Calculated properties

1. alpha′-CoFe, (111) in-plane biaxial strain of -1%: GGA-PBEsol (remark: without LO-TO splitting) highest optical phonon frequency at Γ 263 1/cm
2. trigonal HfZrTi2S8 (hafnium zirconium titanium sulfide) (P3m1, No. 156), -1% axial strain in the [11-20] direction: r2SCAN+D3(BJ) (remark: without LO-TO splitting) highest optical phonon frequency at Γ 382 1/cm
3. In4N3Sb (Pm): r²SCAN (remark: without LO-TO splitting) highest optical phonon frequency at Γ 526 1/cm
4. tetragonal Be2CdHgSe4 (beryllium cadmium mercury selenide) (I-4, No. 82): r²SCAN (remark: without LO-TO splitting) highest optical phonon frequency at Γ 487 1/cm
5. tetragonal Nb3Pd2 intermetallic (I4/mmm, No. 139), (001) in-plane biaxial strain of +1.5%: r²SCAN (remark: without LO-TO splitting) highest optical phonon frequency at Γ 235 1/cm
6. Lu2WO6 (I-42m): r²SCAN (remark: without LO-TO splitting) highest optical phonon frequency at Γ 995 1/cm
7. PtSnSeS2 (C2/m): rVV10 (remark: without LO-TO splitting) highest optical phonon frequency at Γ 346 1/cm
8. rock-salt GaAs (Fm-3m): r²SCAN (remark: without LO-TO splitting) highest optical phonon frequency at Γ 109 1/cm; vs experiment: GaAs (F-43m): highest zone-centre phonon = 267.5 cm⁻¹ (zone-centre TO phonon)